Simulation summary

Task: estimate the DFT (LDA) result for ScAlAs2 [P-4m2, tetragonal].
Answer: reciprocal of the direction-averaged inverse hole effective mass 0.835 m₀

Task: estimate the PBE+D3(BJ) result for SrGaSiH [P3m1, trigonal] ((0001)-plane biaxial strain: +2%, cell clamped out of plane) (remark: doubtful: the gap is so narrow that the bands may be inverted).
Answer: reciprocal of the direction-averaged inverse hole effective mass 0.588 m₀

Q: What does DFT (LDA) give for antifluorite dilithium telluride?
A: The reciprocal of the direction-averaged inverse hole effective mass is 0.445 m₀.

Q: What does DFT-PBEsol give for beta-sodium azide?
A: The reciprocal of the direction-averaged inverse hole effective mass is 2.232 m₀, the elastic tensor component C11 is 34.92 GPa, the elastic tensor component C12 is 12.72 GPa, the elastic tensor component C13 is 20.43 GPa and the elastic tensor component C33 is 95.08 GPa.

Q: What does PBEsol+D3(BJ) give for ZnTe [F-43m] (-1.5% biaxial strain in the (110) plane)?
A: The reciprocal of the direction-averaged inverse hole effective mass is 0.204 m₀, the strain-induced change in total energy is 3.970 meV/atom and the ⟨σ_∥⟩ (tension positive) is -1.571 GPa.
Measurements on unstrained ZnTe (zinc blende, F-43m) find a hole mass of 0.6 m_e (single value).

Q: What does DFT-PBEsol give for calcium difluoride [Fm-3m, cubic] ((001)-plane biaxial strain: -3%, cell clamped out of plane)?
A: The reciprocal of the direction-averaged inverse hole effective mass is 1.790 m₀, the strain-induced change in total energy is 19.03 meV/atom and the ⟨σ_∥⟩ (tension positive) is -7.356 GPa.

Task: estimate the WC result for Al2PAs [P-4m2] (+2% biaxial strain in the (001) plane, other dimensions held).
Answer: reciprocal of the direction-averaged inverse hole effective mass 0.268 m₀

Q: What does DFT-r2SCAN give for InB3N4 [P-43m, cubic] (biaxial ε_∥ = +1.5%, (001) plane)?
A: The reciprocal of the direction-averaged inverse hole effective mass is 0.913 m₀, the strain-induced change in total energy is 5.256 meV/atom and the ⟨σ_∥⟩ (tension positive) is 7.204 GPa.

Q: What does DFT-PBEsol give for 3C-SiC [F-43m] (-0.8% uniaxial strain along [110])?
A: The reciprocal of the direction-averaged inverse hole effective mass is 0.494 m₀, the Hill-averaged shear modulus G_H is 188.2 GPa, the Hill-averaged Young's modulus is 442.3 GPa, the strain-induced change in total energy is 1.020 meV/atom and the uniaxial tensile stress (negative in compression) is -3.739 GPa.
Experimentally, unstrained SiC (3C, F-43m) has a hole mass of 0.45 m_e. Experimentally, unstrained SiC (F-43m) has a Young's modulus of 440 GPa (polycrystal, CVD, over 99.99% dense). Experimentally, unstrained SiC (zinc blende (3C, beta), F-43m) has a shear modulus of 192 GPa (quoted earlier experiment).

Q: What does GFN1-xTB (tight binding) give for B4PN3 [Cm, monoclinic]?
A: The reciprocal of the direction-averaged inverse hole effective mass is 0.545 m₀, the Hill-averaged shear modulus G_H is 234.1 GPa, the Hill-averaged Young's modulus is 552.4 GPa, the maximum zone-centre phonon frequency ω_max of the modelled cell is 1052 cm^-1, the formation energy referenced to the P63mc phases of BN and BP is 444.6 meV/atom and the Poisson's ratio (Voigt–Reuss–Hill average) is 0.180.

Q: What does DFT-r2SCAN give for TlYTe2 [R-3m, rhombohedral]?
A: The reciprocal of the direction-averaged inverse hole effective mass is 0.185 m₀.

Q: What does WC give for rock-salt barium monotelluride (-0.75% strain applied along the [110] axis)?
A: The reciprocal of the direction-averaged inverse hole effective mass is 0.369 m₀.

Q: What does DFT (LDA) give for B2NP [P-4m2, tetragonal]?
A: The reciprocal of the direction-averaged inverse hole effective mass is 0.316 m₀.

Task: estimate the WC result for potassium metatantalate [Pm-3m, cubic] (remark: doubtful).
Answer: reciprocal of the direction-averaged inverse hole effective mass 1.476 m₀

Q: What does DFT-PBEsol give for ZB indium monophosphide (biaxial ε_∥ = -1%, (111) plane)?
A: The reciprocal of the direction-averaged inverse hole effective mass is 0.121 m₀, the strain-induced change in total energy is 2.279 meV/atom and the ⟨σ_∥⟩ (tension positive) is -1.436 GPa.
Experimentally, unstrained InP (F-43m) has a hole mass of 0.6 m_e (298 K, density-of-states).

Task: estimate the PBE+rVV10L result for zinc-blende gallium monophosphide ((001)-plane biaxial strain: +1.5%, cell clamped out of plane).
Answer: reciprocal of the direction-averaged inverse hole effective mass 0.184 m₀, strain-induced change in total energy 4.760 meV/atom and ⟨σ_∥⟩ (tension positive) 2.568 GPa
In the lab, unstrained GaP (F-43m) shows a hole mass of 0.6 m_e (single value).

Q: What does PW91 give for cubic perovskite CsCdF3 [Pm-3m] (remark: doubtful)?
A: The reciprocal of the direction-averaged inverse hole effective mass is 0.994 m₀.

Task: estimate the DFT-PBEsol result for YScN2 [P-4m2, tetragonal].
Answer: reciprocal of the direction-averaged inverse hole effective mass 1.246 m₀, Hill-averaged shear modulus G_H 35.35 GPa, Hill-averaged Young's modulus 97.38 GPa, elastic tensor component C11 197.8 GPa and elastic tensor component C12 82.83 GPa

Q: What does PW91 give for ordered Mg0.5Zn0.5Se [P3m1, trigonal]?
A: The reciprocal of the direction-averaged inverse hole effective mass is 0.341 m₀.

Q: What does DFT-PBEsol give for Cu2O [Pn-3m] (-1% biaxial strain in the (001) plane)?
A: The reciprocal of the direction-averaged inverse hole effective mass is 0.357 m₀, the strain-induced change in total energy is 0.389 meV/atom and the ⟨σ_∥⟩ (tension positive) is -0.418 GPa.
In experiments on unstrained Cu2O (cuprite, Pn-3m), the hole mass is 0.575 m_e (time-resolved cyclotron resonance).

Q: What does DFT-PBE give for Rb4BrF3 [Pm-3m] (remark: doubtful)?
A: The reciprocal of the direction-averaged inverse hole effective mass is 3.625 m₀.

Q: What does WC give for cubic perovskite CsHgF3 (remark: doubtful)?
A: The reciprocal of the direction-averaged inverse hole effective mass is 0.818 m₀.

Task: estimate the DFT (LDA) result for KLiTe [P4/nmm] (at 2 GPa) (remark: doubtful).
Answer: reciprocal of the direction-averaged inverse hole effective mass 0.579 m₀

Q: What does DFT (LDA) give for ordered Rb0.25Na0.75Br [Pm-3m, cubic]?
A: The reciprocal of the direction-averaged inverse hole effective mass is 0.902 m₀, the Hill-averaged shear modulus G_H is 10.88 GPa, the Hill-averaged Young's modulus is 28.15 GPa, the maximum zone-centre phonon frequency ω_max of the modelled cell is 180.7 cm^-1, the formation energy referenced to the Fm-3m phases of NaBr and RbBr is 77.94 meV/atom and the Poisson's ratio (Voigt–Reuss–Hill average) is 0.294.